Computed values

Q: What does r²SCAN give for Cd4S2SeTe (space group Cm) (-3% biaxial strain in the (001) plane)?
A: The length of lattice vector a is 15.48 angstrom, the unit cell dimension b is 4.206 angstrom, the c is 7.597 angstrom, the volumetric mass density is 5.373 g/cm³, the mean distance to the closest neighbouring atom is 2.585 angstrom and the distance from selenium to the closest atom in its first coordination shell is 2.628 angstrom.

Task: estimate the GGA-PBE result for V2TaMoO8 (space group Cmmm).
Answer: length of lattice vector a 6.607 angstrom, unit cell dimension b 6.720 angstrom, c 5.935 angstrom, volumetric mass density 6.387 g/cm³, mean distance to the closest neighbouring atom 1.982 angstrom and distance from molybdenum to the closest atom in its first coordination shell 1.970 angstrom

Task: estimate the GGA-PBE result for Co7In16Tm2 (space group Cmmm, No. 65).
Answer: length of lattice vector a 11.99 angstrom, unit cell dimension b 19.69 angstrom and c 4.286 angstrom

Q: What does GGA-PBE give for Ge3MoSi3W2 (space group Cm, No. 8) (-1.5% biaxial strain in the (001) plane)?
A: The length of lattice vector a is 12.14 angstrom, the unit cell dimension b is 4.578 angstrom, the c is 4.679 angstrom, the volumetric mass density is 9.958 g/cm³, the mean distance to the closest neighbouring atom is 2.601 angstrom and the distance from silicon to the closest atom in its first coordination shell is 2.550 angstrom.

Q: What does GGA-PBEsol give for As2In7P5 (space group R3m, No. 160) (-1.2% uniaxial strain along [0001])?
A: The length of lattice vector a is 4.211 angstrom, the c is 71.15 angstrom, the volumetric mass density is 5.053 g/cm³, the mean distance to the closest neighbouring atom is 2.550 angstrom, the distance from phosphorus to the closest atom in its first coordination shell is 2.533 angstrom and the maximum first-shell bond length around phosphorus is 2.559 angstrom.

Task: estimate the GGA-PBE result for AlGaInO6Sc (space group Cm, No. 8) (at 7.5 GPa).
Answer: length of lattice vector a 12.64 angstrom, unit cell dimension b 3.180 angstrom, c 5.967 angstrom, volumetric mass density 5.047 g/cm³, mean distance to the closest neighbouring atom 1.890 angstrom and distance from oxygen to the closest atom in its first coordination shell 1.796 angstrom

Q: What does r²SCAN give for wolframite-type magnesium tungsten oxide (space group P2/c, No. 13) (-3% biaxial strain in the (010) plane)?
A: The length of lattice vector a is 4.540 angstrom, the unit cell dimension b is 5.840 angstrom, the c is 4.789 angstrom, the volumetric mass density is 7.119 g/cm³, the mean distance to the closest neighbouring atom is 1.862 angstrom and the distance from oxygen to the closest atom in its first coordination shell is 1.795 angstrom.
In the lab, MgWO4 (wolframite, P2/c) shows a = 4.689, b = 5.675, c = 4.928 Å (powder x-ray diffraction, on the paper's own axes). In the lab, unstrained MgWO4 (P2/c) shows a density of 6841 kg/m³.

Q: What does GGA-PBE give for I6LiNaO16 (space group P-4, No. 81) (at 10 GPa)?
A: The length of lattice vector a is 7.471 angstrom, the c is 5.469 angstrom, the volumetric mass density is 5.698 g/cm³, the mean distance to the closest neighbouring atom is 1.902 angstrom, the distance from sodium to the closest atom in its first coordination shell is 2.196 angstrom and the maximum first-shell bond length around sodium is 2.196 angstrom.

Q: What does GGA-PBE give for AsInNi6 (space group P4/mmm, No. 123) (-0.5% biaxial strain in the (001) plane)?
A: The length of lattice vector a is 3.653 angstrom, the c is 7.348 angstrom, the volumetric mass density is 9.176 g/cm³, the mean distance to the closest neighbouring atom is 2.528 angstrom, the distance from indium to the closest atom in its first coordination shell is 2.583 angstrom and the maximum first-shell bond length around indium is 2.674 angstrom.

Q: What does GGA-PBEsol give for Ge3O8Zr (space group C222, No. 21)?
A: The length of lattice vector a is 5.355 angstrom, the unit cell dimension b is 9.565 angstrom, the c is 5.371 angstrom, the volumetric mass density is 5.276 g/cm³ and the mean distance to the closest neighbouring atom is 1.915 angstrom.

Task: estimate the GGA-PBE result for Ca2CrO6Ti (space group P4/mmm, No. 123).
Answer: length of lattice vector a 3.829 angstrom, c 7.690 angstrom, volumetric mass density 4.065 g/cm³, mean distance to the closest neighbouring atom 2.064 angstrom, distance from chromium to the closest atom in its first coordination shell 1.894 angstrom and maximum first-shell bond length around chromium 1.915 angstrom

Task: estimate the GGA-PBEsol result for Al3GaTe4 (space group I422, No. 97) (at 1.5 GPa).
Answer: length of lattice vector a 7.846 angstrom, c 6.526 angstrom, volumetric mass density 5.465 g/cm³, mean distance to the closest neighbouring atom 2.792 angstrom, distance from aluminum to the closest atom in its first coordination shell 2.635 angstrom and maximum first-shell bond length around aluminum 3.294 angstrom

Task: estimate the GGA-PBEsol result for VCoSi (space group Pnma) (+1.5% biaxial strain in the (001) plane).
Answer: length of lattice vector a 5.980 angstrom, unit cell dimension b 3.573 angstrom, c 6.677 angstrom, volumetric mass density 6.424 g/cm³, mean distance to the closest neighbouring atom 2.319 angstrom and distance from cobalt to the closest atom in its first coordination shell 2.231 angstrom
When VCoSi (Pnma) is measured, a = 5.954, b = 3.596, c = 6.856 Å (293 K, diffraction, on the paper's own axes).

Task: estimate the GGA-PBE result for AlBiGaSb (space group P3m1, No. 156) (-0.75% biaxial strain in the (0001) plane).
Answer: length of lattice vector a 4.427 angstrom, c 7.378 angstrom, volumetric mass density 5.668 g/cm³, mean distance to the closest neighbouring atom 2.717 angstrom, distance from bismuth to the closest atom in its first coordination shell 2.740 angstrom and maximum first-shell bond length around bismuth 2.783 angstrom

Q: What does rev-vdW-DF2 give for Mo3Se5Te3W (space group P3m1, No. 156)?
A: The length of lattice vector a is 3.389 angstrom, the c is 26.80 angstrom, the volumetric mass density is 7.783 g/cm³, the mean distance to the closest neighbouring atom is 2.595 angstrom, the distance from molybdenum to the closest atom in its first coordination shell is 2.548 angstrom and the maximum first-shell bond length around molybdenum is 2.718 angstrom.

Q: What does r²SCAN give for Cd2HgMg2Te6Zn (space group P1, No. 1) (C2 order with 50% unlike pairs)?
A: The length of lattice vector a is 6.459 angstrom, the unit cell dimension b is 6.461 angstrom, the c is 10.18 angstrom, the volumetric mass density is 5.378 g/cm³ and the mean distance to the closest neighbouring atom is 2.750 angstrom.

Task: estimate the GGA-PBE result for ZnIn2Se4 (zinc indium selenide) (space group I-4, No. 82).
Answer: length of lattice vector a 5.812 angstrom, c 11.77 angstrom, volumetric mass density 5.102 g/cm³ and mean distance to the closest neighbouring atom 2.543 angstrom
Experiment gives it a = 5.711, c = 11.42 Å (defect chalcopyrite, 298 K) and a density of 5.44 g/cm³ (defect chalcopyrite).

Task: estimate the GGA-PBE result for Ga2Ni3Sn2 (space group Cm, No. 8).
Answer: length of lattice vector a 11.88 angstrom, unit cell dimension b 3.982 angstrom, c 5.086 angstrom, volumetric mass density 7.936 g/cm³, mean distance to the closest neighbouring atom 2.510 angstrom and β (conventional cell) 105.9 °

Task: estimate the GGA-PBEsol result for Li3Ag3PAs (space group P3m1) (+1% uniaxial strain along [0001]).
Answer: length of lattice vector a 4.381 angstrom, c 7.895 angstrom, volumetric mass density 5.698 g/cm³, mean distance to the closest neighbouring atom 2.581 angstrom, distance from silver to the closest atom in its first coordination shell 2.532 angstrom and maximum first-shell bond length around silver 2.951 angstrom

Task: estimate the r²SCAN result for MoN2V (space group P-3m1, No. 164).
Answer: length of lattice vector a 2.805 angstrom, c 5.468 angstrom, volumetric mass density 7.795 g/cm³, mean distance to the closest neighbouring atom 2.091 angstrom, distance from vanadium to the closest atom in its first coordination shell 2.061 angstrom and maximum first-shell bond length around vanadium 2.061 angstrom

Q: What does PBE+D3(BJ) give for AlBNP (space group P-6m2, No. 187)?
A: The length of lattice vector a is 3.161 angstrom, the c is 6.477 angstrom, the volumetric mass density is 2.453 g/cm³ and the mean distance to the closest neighbouring atom is 1.825 angstrom.

Q: What does GGA-PBEsol give for Bi2O2Se (bismuth oxyselenide) (space group I4/mmm, No. 139)?
A: The length of lattice vector a is 3.874 angstrom, the c is 12.15 angstrom, the volumetric mass density is 9.633 g/cm³, the mean distance to the closest neighbouring atom is 2.504 angstrom, the distance from bismuth to the closest atom in its first coordination shell is 2.315 angstrom and the maximum first-shell bond length around bismuth is 2.315 angstrom.
Experimentally, it has a = 3.88, c = 12.16 Å (tetragonal layered).

Task: estimate the GGA-PBE result for Ca2GeHg3 (space group R-3m, No. 166) (+3% uniaxial strain along [11-20]).
Answer: length of lattice vector a 5.872 angstrom, c 15.04 angstrom, volumetric mass density 8.194 g/cm³, mean distance to the closest neighbouring atom 3.095 angstrom, distance from germanium to the closest atom in its first coordination shell 3.032 angstrom and maximum first-shell bond length around germanium 3.039 angstrom

Task: estimate the GGA-PBEsol result for a sheet of SnBi2Te4.
Answer: length of lattice vector a 4.377 angstrom, mean distance to the closest neighbouring atom 3.082 angstrom and out-of-plane distance between the outermost atoms 11.16 angstrom

Task: estimate the r²SCAN result for BaCl2F2Sr (space group Imma, No. 74) (+0.75% uniaxial strain along [001]).
Answer: length of lattice vector a 6.020 angstrom, unit cell dimension b 6.060 angstrom, c 14.29 angstrom, volumetric mass density 4.253 g/cm³, mean distance to the closest neighbouring atom 2.749 angstrom and distance from chlorine to the closest atom in its first coordination shell 3.161 angstrom

Task: estimate the GGA-PBE result for L12 MnNi3 (space group Pm-3m) (-2% uniaxial strain along [111]).
Answer: length of lattice vector a 3.552 angstrom, volumetric mass density 8.560 g/cm³, mean distance to the closest neighbouring atom 2.492 angstrom, distance from manganese to the closest atom in its first coordination shell 2.492 angstrom, maximum first-shell bond length around manganese 2.532 angstrom and mean strain normal to the load axis 0.429 %
Measurements on unstrained MnNi3 (L1_2, Pm-3m) find a = 3.59 Å.

Q: What does GGA-PBEsol give for HInO2 (space group Pa-3)?
A: The length of lattice vector a is 5.321 angstrom, the volumetric mass density is 6.518 g/cm³ and the mean distance to the closest neighbouring atom is 1.457 angstrom.
In the lab, it shows a = 5.315 Å (powder, X-ray diffraction). In the lab, HInO2 (Pmn21) shows a density of 6.25 g/cm³ (X-ray density).

Q: What does GGA-PBEsol give for C2GeRe4SiY2 (space group Amm2, No. 38)?
A: The length of lattice vector a is 7.317 angstrom, the unit cell dimension b is 3.933 angstrom, the c is 10.80 angstrom, the volumetric mass density is 11.19 g/cm³ and the mean distance to the closest neighbouring atom is 2.195 angstrom.

Task: estimate the DFT-LDA result for GaIn2N5Sc2 (space group R3m, No. 160) (-0.75% biaxial strain in the (0001) plane).
Answer: length of lattice vector a 3.153 angstrom, c 38.33 angstrom, volumetric mass density 6.934 g/cm³, mean distance to the closest neighbouring atom 2.203 angstrom, distance from indium to the closest atom in its first coordination shell 2.274 angstrom and maximum first-shell bond length around indium 2.294 angstrom

Q: What does GGA-PBE give for Ir4Si4Ta2TiZr (space group Pm, No. 6) (-2% biaxial strain in the (001) plane)?
A: The length of lattice vector a is 6.294 angstrom, the unit cell dimension b is 3.791 angstrom, the c is 7.457 angstrom, the volumetric mass density is 12.90 g/cm³, the mean distance to the closest neighbouring atom is 2.497 angstrom and the distance from titanium to the closest atom in its first coordination shell is 2.649 angstrom.

Task: estimate the PBE+D3(BJ) result for Re2S7SeSn2 (space group P3m1, No. 156).
Answer: length of lattice vector a 3.432 angstrom, c 23.43 angstrom, volumetric mass density 6.345 g/cm³ and mean distance to the closest neighbouring atom 2.503 angstrom

Q: What does GGA-PBEsol give for ZrTi3MoN5 (space group R3m) (-2.4% biaxial strain in the (0001) plane)?
A: The length of lattice vector a is 2.950 angstrom, the c is 38.32 angstrom, the volumetric mass density is 6.913 g/cm³, the mean distance to the closest neighbouring atom is 2.107 angstrom, the distance from zirconium to the closest atom in its first coordination shell is 2.215 angstrom and the maximum first-shell bond length around zirconium is 2.240 angstrom.